Q: What does HISS+SOC give for C₁₆H₁₂N₂O₈PtS₄ in P1̄ (under 8 GPa pressure)?
A: The calculated direct gap E_g,dir is 2.256 eV.

Q: What does r2SCAN+D3(BJ)-ATM give for γ-Li₃O₄P?
A: The calculated direct gap E_g,dir is 6.789 eV.
As measured, Li3O4P (Pnma) has an optical gap of 8.16 eV (single crystal, 293 K, optical absorption edge at K = 100 cm-1).

Q: What does GW (G0W0@r2SCAN) give for a 2D sheet of ordered GeSe₀.₅Te₀.₅ (uniaxially strained by +1.5% along a shortest lattice vector)?
A: The calculated direct gap E_g,dir is 1.162 eV.

Q: What does r2SCAN+D4 give for B₄CCl₆O in R3m (under 0.5 GPa pressure)?
A: The calculated direct gap E_g,dir is 4.527 eV.

Task: estimate the r²SCAN result for ordered SnHg₀.₅Zn₀.₅S₂ in Cm.
Answer: calculated direct gap E_g,dir 0.764 eV

Task: estimate the HSE result for GaLiPtTi in F4̄3m (using the LiZrPtGa cell parameters).
Answer: calculated direct gap E_g,dir 1.986 eV, directionally averaged hole effective mass (harmonic mean) 0.893 m0 and median photon energy hν for optical transitions 3.141 eV

Q: What does DSH give for Bi2O3 in P31c (-1.2% biaxial strain in the (0001) plane)?
A: The calculated direct gap E_g,dir is 2.675 eV.
When unstrained Bi2O3 (β, tetragonal, P-421c) is measured, the band gap is 2.58 eV.

Q: What does HSE give for B₂CdO₄ in I4/m (-2.4% [001] uniaxial strain)?
A: The calculated direct gap E_g,dir is 5.170 eV, the directionally averaged hole effective mass (harmonic mean) is 1.510 m0, the strain energy per atom is 8.065 meV atom⁻¹ and the uniaxial stress (tension positive) is -9.680 GPa.

Q: What does r2SCAN+rVV10+SOC give for ordered Cd₀.₃₇₅Zn₀.₆₂₅S₀.₇₅Te₀.₂₅ in P3m1?
A: The calculated direct gap E_g,dir is 0.441 eV.

Q: What does MS0 give for Pb3MgS4 in Pmm2?
A: The calculated direct gap E_g,dir is 0.733 eV.

Task: estimate the r2SCAN+rVV10 result for CS₂ in P4₂/mnm (under 4 GPa pressure).
Answer: calculated direct gap E_g,dir 2.500 eV

Q: What does AK13 give for As₂BiLi₁₂P in Imm2 (-2.4% [010] uniaxial strain)?
A: The calculated direct gap E_g,dir is 2.460 eV.